CrB-type YbSi: theory against experiment

Formation energy. Measurements give -102.2 kJ/mol, or -0.5296 eV/atom (formation enthalpy, 298 K, Knudsen effusion mass spectrometry and weight loss). Calculations give -0.732 eV/atom with DFT-r2SCAN, -0.762 eV/atom with r2SCAN+rVV10, -0.707 eV/atom with DFT-PBEsol and -0.817 eV/atom with PET-OMat-S (machine-learned potential).

Density. In the lab it is 8.169 g/cm³ (X-ray). Calculations give 7.479 g/cm³ with DFT-PBEsol, 7.67 g/cm³ with DFT-r2SCAN and 7.77 g/cm³ with r2SCAN+rVV10.